Computed values

DFT (PBE) predicts that Co$_{4}$Fe$_{3}$Ge in Im$\bar{3}$m, no. 229 has a calculated density of 8.48 g cm⁻³, a ΔE vs. competing phases of 15 meV atom⁻¹, a cohesive energy of the solid of 4.91 eV per atom and a density of states at the Fermi level of 0.68 per eV per atom. r2SCAN+rVV10 predicts that PbCs$_{2}$O$_{3}$ in Cmcm, no. 63 has a calculated density of 6.53 g cm⁻³, a ΔE vs. competing phases of -70 meV atom⁻¹ and a cohesive energy of the solid of 3.63 eV per atom. r2SCAN+U+rVV10 predicts that Mg$_{2}$CsCl$_{5}$ in P$\bar{6}$2m, no. 189 has an atomic volume of 27.5 Å^3/atom. r2SCAN+U gives ReFeNiO$_{6}$ in P4$_{2}$nm, no. 102 a total magnetic moment per atom of 0.33 μB/atom. hybrid DFT (HSE06) predicts that LiYCdTe3 in R3m has a computed VBM–CBM gap of 1.46 eV. DFT (r2SCAN) predicts that Co$_{2}$CaSiAs in P4/mmm, no. 123 has an atomic volume of 15.6 Å^3/atom. r2SCAN+rVV10 predicts that Pt$_{2}$NiK$_{2}$Se$_{4}$ in Fmmm, no. 69 has a ΔH$_{f}$ of -0.74 eV per atom. r2SCAN+rVV10 gives NiSi$_{5}$P$_{4}$ in I$\bar{4}$, no. 82 an atomic volume of 17.8 Å^3/atom. PBEsol+DMFT at 600 K, paramagnetic gives AgHF$_{3}$ in Pnma, no. 62 (double counting: following, kelvin: 600) an E$_{g}$ (DMFT, paramagnetic) of 4.0 eV, a largest long-lived local moment along one axis in paramagnetic DMFT of 0.9 μB and a maximum root-mean-square z component of the instantaneous local moment in DMFT of 0.95 μB. hybrid DFT (HSE06) predicts that Co$_{2}$CuO$_{3}$ in P3m1, no. 156 has a computed VBM–CBM gap of 2.33 eV. r2SCAN+rVV10 gives GaCsSe$_{2}$ in I$\bar{4}$m2, no. 119 a calculated density of 5.15 g cm⁻³ and a cohesive energy of the solid of 3.39 eV per atom. r2SCAN+rVV10 gives rubidium telluride in P6$_{3}$/m, no. 176 a total magnetic moment per atom of 0.00 μB/atom. DFT (r2SCAN) predicts that Au$_{3}$La$_{3}$Sb$_{4}$ in I$\bar{4}$3d, no. 220 has a calculated density of 9.32 g cm⁻³, a ΔE vs. competing phases of -69 meV atom⁻¹ and a cohesive energy of the solid of 4.31 eV per atom. r2SCAN+rVV10 gives Ag$_{2}$GeTe$_{3}$ in Cmc2$_{1}$, no. 36 an atomic volume of 30.8 Å^3/atom. hybrid DFT (HSE06) gives TaTl$_{3}$O$_{4}$ in Imm2, no. 44 a computed VBM–CBM gap of 3.55 eV. PBEsol, harmonic gives Pt$_{2}$Ni$_{2}$FeTh in Cmmm, no. 65 a lowest Γ-point optical phonon frequency (PBEsol, negative if imaginary) of 65 1/cm, a highest Γ-point phonon frequency without LO-TO splitting (PBEsol) of 305 1/cm, a PBEsol frequency of the softest cell-doubling mode (negative values denote imaginary modes) of 41 1/cm, a PBEsol frequency of the most unstable phonon mode (negative, or 0 if no mode is unstable) of 0 1/cm, a PBEsol highest phonon frequency ω$_{max}$ of 329 1/cm and an average phonon frequency (PBEsol) of 156 1/cm. DFT (r2SCAN) gives potassium acid sulfate in P1, no. 1 a total magnetic moment per atom of 0.00 μB/atom. DFT (r2SCAN) gives ZnCaGe in P6$_{3}$/mmc, no. 194 a calculated density of 4.56 g cm⁻³, a ΔE vs. competing phases of -70 meV atom⁻¹, a cohesive energy of the solid of 3.10 eV per atom and a density of states at the Fermi level of 0.10 per eV per atom. r2SCAN+rVV10 predicts that Na4ClF5 in R-3m has a calculated density of 2.77 g cm⁻³, a ΔE vs. competing phases of 27 meV atom⁻¹ and a cohesive energy of the solid of 3.51 eV per atom. DFT (r2SCAN) predicts that Fe$_{3}$MgY$_{2}$ in R$\bar{3}$m, no. 166 has a largest local moment of 2.67 μB, a magnetization of 0.00 T, a Fermi-level spin polarization magnitude of 0.0 % and an E(lowest non-FM order) − E(FM) of -68.3 meV per magnetic atom. r2SCAN+D4 gives HgPtO2 in P21/c (no spin) a ΔH$_{f}$ of -0.49 eV per atom. DFT (r2SCAN) predicts that AlLiSiO$_{4}$ in I$\bar{4}$, no. 82 has an atomic volume of 11.4 Å^3/atom. Measurements on AlLiSiO4 (Pna21) find a volume of 11.54 Å³/atom (diffraction). hybrid DFT (HSE06) gives Sr2CoNbO6 in Fm-3m a computed minimum direct band gap of 3.81 eV. r2SCAN+rVV10 gives TiFe$_{3}$O$_{6}$ in R3, no. 146 a calculated density of 5.14 g cm⁻³, a ΔE vs. competing phases of 27 meV atom⁻¹, a cohesive energy of the solid of 5.84 eV per atom and a density of states at the Fermi level of 0.15 per eV per atom. DFT (r2SCAN) gives W2Ni3As in P63/mmc a calculated density of 13.83 g cm⁻³, a cohesive energy of the solid of 5.53 eV per atom and a density of states at the Fermi level of 0.50 per eV per atom. DFT (r2SCAN) gives RhLi$_{7}$ in Pmna, no. 53 a calculated density of 1.96 g cm⁻³, a ΔE vs. competing phases of 39 meV atom⁻¹, a cohesive energy of the solid of 2.07 eV per atom and a density of states at the Fermi level of 0.38 per eV per atom. r2SCAN+rVV10 predicts that KNaSe in Pnma has an atomic volume of 27.4 Å^3/atom. When it is measured, the volume is 28.00 Å³/atom (diffraction). DFT (r2SCAN) gives Pb$_{2}$K$_{2}$S$_{3}$ in I2$_{1}$3, no. 199 a ΔH$_{f}$ of -0.96 eV per atom. DFT (r2SCAN) predicts that Ni$_{3}$Rb$_{2}$Se$_{4}$ in Fddd, no. 70 has a calculated density of 4.90 g cm⁻³, a ΔE vs. competing phases of -53 meV atom⁻¹ and a cohesive energy of the solid of 3.60 eV per atom. DFT-LDA gives indium(III) hydroxide in R3c, no. 161 (compare: structure) a volume in the local-density approximation of 8.61 Å^3/atom and a LDA-calculated formation enthalpy ΔH$_{f}$ at 0 K of -1.470 eV per atom. In experiments on In(OH)3 (Im-3), the formation enthalpy is -895 kJ/mol (298 K). r2SCAN+U predicts that VCr$_{2}$O$_{4}$ in I4$_{1}$md, no. 109 (remark: the magnetic order is undecided) has a largest local moment of 2.56 μB, a magnetization of 1.39 T and an E(lowest non-FM order) − E(FM) of 0.0 meV per magnetic atom. r2SCAN+rVV10 gives Ca2Cu3O2Cl4 in I4/mmm a ΔH$_{f}$ of -1.72 eV per atom.